{"compound": "O32ReSr12Ta7", "space_group": "P1", "method": "DFT-HSE06", "computed band-gap energy [eV]": 2.71}
{"compound": "Ca7GaKO42Sn6Te7", "space_group": "P3", "method": "r2SCAN+rVV10", "computed band-gap energy [eV]": 3.46}
{"compound": "O3Te", "space_group": "R-3c", "method": "r2SCAN+rVV10", "computed band-gap energy [eV]": 2.05, "lab value": "band gap = 3.1 eV (reanalysis of a published diffuse reflectance spectrum)"}
{"compound": "BaS4W", "space_group": "I41/a", "method": "DFT-HSE06", "computed band-gap energy [eV]": 2.31}